Computed values

vdW-DF3-opt2 gives Ga3Co in P4_2/mnm, No. 136 a lattice constant a of 6.229 Å and a lattice constant c of 6.436 Å. In the lab, it shows a = 6.23, c = 6.431 Å (tetragonal).
vdW-DF3-opt2 predicts that tetragonal barium molybdate has a lattice constant a of 5.593 Å and a lattice constant c of 12.717 Å. As measured, BaMoO4 (I41/a) has a = 5.58, c = 12.821 Å (scheelite).
LAK predicts that SnSr2S3F2 in Pnma, No. 62 has a lattice constant a of 6.024 Å, a lattice constant b of 19.005 Å and a lattice constant c of 6.025 Å. Experimentally, SnSr2S3F2 (Pnma) has a = 5.936, b = 18.842, c = 5.949 Å (diffraction, on the paper's own axes).
SCAN predicts that dolerophanite (copper oxysulfate) has a lattice constant a of 9.340 Å, a lattice constant b of 6.274 Å, a lattice constant c of 7.621 Å and a cell angle β of 122.34 degrees. Experimentally, Cu2O(SO4) (C2/m) has a = 9.37, b = 6.319, c = 7.639 Å (on the paper's own axes).
LDA gives FeB-type NiY in Pnma, No. 62 a lattice constant a of 6.906 Å, a lattice constant b of 4.080 Å and a lattice constant c of 5.284 Å. Experiment gives it a = 7.156, b = 4.124, c = 5.515 Å (diffraction, on the paper's own axes).
r²SCAN0 gives V2ZnBa2O8 in P2_1/c, No. 14 a lattice constant a of 7.910 Å, a lattice constant b of 16.147 Å, a lattice constant c of 6.124 Å and a cell angle β of 90.45 degrees.
AM05 predicts that orthorhombic perovskite samarium orthoferrite has a lattice constant a of 5.639 Å, a lattice constant b of 7.614 Å and a lattice constant c of 5.315 Å. Experimentally, it has a = 5.595, b = 7.707, c = 5.399 Å (powder XRD, on the paper's own axes).
vdW-DF2 gives double perovskite barium magnesium tungstate in Fm-3m, No. 225 a lattice constant a of 8.300 Å. In the lab, it shows a = 8.134 Å (295 K, X-ray diffraction).
r²SCAN+D3 predicts that BaLa2ZnO5 in I4/mcm has a lattice constant a of 6.879 Å and a lattice constant c of 11.546 Å. When BaLa2ZnO5 (I4/mcm) is measured, a = 6.91, c = 11.598 Å (diffraction).
PBEsol predicts that tetragonal LaC2 in I4/mmm has a lattice constant a of 3.891 Å and a lattice constant c of 6.530 Å. Experiment gives it a = 3.94, c = 6.572 Å (body-centred tetragonal).
r2SCAN gives Cu2Sc in I4/mmm, No. 139 a lattice constant a of 3.269 Å and a lattice constant c of 8.327 Å.
r²SCANh gives barium chromate (BaCrO4) in Pnma, No. 62 a lattice constant a of 9.081 Å, a lattice constant b of 5.528 Å and a lattice constant c of 7.323 Å. When BaCrO4 (Pnma) is measured, a = 9.117, b = 5.526, c = 7.335 Å (powder X-ray diffraction at ambient conditions, on the paper's own axes).
optB88-vdW gives InNbO4 in P2/c a lattice constant a of 4.878 Å, a lattice constant b of 5.845 Å, a lattice constant c of 5.190 Å and a cell angle β of 91.03 degrees. Measurements on it find a = 4.836, b = 5.771, c = 5.144 Å (powder X-ray diffraction, on the paper's own axes).
rev-vdW-DF2 predicts that Ba6SbB3S12 in P21/c has a lattice constant a of 12.868 Å, a lattice constant b of 21.056 Å, a lattice constant c of 8.356 Å and a cell angle β of 101.54 degrees.
LDA gives C15 Mo2Zr in Fd-3m, No. 227 a lattice constant a of 7.484 Å. As measured, it has a = 7.589 Å (C15 Laves, polycrystal, X-ray diffraction).
vdW-DF-cx gives B2 RuSc in Pm-3m, No. 221 a lattice constant a of 3.171 Å. As measured, it has a = 3.203 Å (experimental lattice constant quoted from earlier work).
revPBE+D3 predicts that Ga3Nd3Ge2O10S3 in P-62c, No. 190 has a lattice constant a of 10.082 Å and a lattice constant c of 7.344 Å. Experimentally, it has a = 10.016, c = 7.337 Å (hexagonal, single crystal).
revPBE predicts that indium(III) phosphide (InP) has a lattice constant a of 6.001 Å. Experimentally, InP (F-43m) has a = 5.86 Å (zinc blende, powder XRD).
r2SCAN gives cotunnite (lead(II) chloride) a lattice constant a of 7.665 Å, a lattice constant b of 4.558 Å and a lattice constant c of 9.176 Å. In the lab, PbCl2 (Pnma) shows a = 7.605 Å (compiled crystal data, on the paper's own axes).
r²SCAN+D4 gives iridium trisilicide (IrSi3) in P6_3mc, No. 186 a lattice constant a of 4.715 Å and a lattice constant c of 6.345 Å. In the lab, IrSi3 (P63mc) shows a = 4.35, c = 6.63 Å (hexagonal).
r²SCAN0 predicts that TmZn in Pm-3m has a lattice constant a of 3.506 Å. In the lab, it shows a = 3.515 Å (CsCl type, X-ray powder diffraction).
revTPSS gives potassium triborate (KB3O5) in P2_1/c, No. 14 a lattice constant a of 9.452 Å, a lattice constant b of 6.698 Å, a lattice constant c of 21.286 Å and a cell angle β of 93.98 degrees.
PBEsol predicts that chalcopyrite magnesium silicon phosphide in I-42d, No. 122 has a lattice constant a of 5.734 Å and a lattice constant c of 10.073 Å. Measurements on it find a = 5.721 Å.
r²SCANh gives hexagonal perovskite Nb4Ba5O15 a lattice constant a of 5.797 Å and a lattice constant c of 11.797 Å. In experiments on it, a = 5.795, c = 11.788 Å (293 K, powder X-ray diffraction).